Calculated properties

Measurements on unstrained TiGe2 (Fddd) find a volume of 15.97 Å³/atom (diffraction). With GGA-PBEsol, we obtain for TiSi2-type titanium digermanide (ε_[010] = -0.75%, uniaxial) a mean atomic volume of 15.4 Å³ per atom.
Calculations on KMgScN2 (P-4m2) (ε_[001] = +2.4%, uniaxial) with AM05 yield a frequency of the lowest Γ-point optical mode (negative values denote imaginary frequencies) of 52.32 1/cm.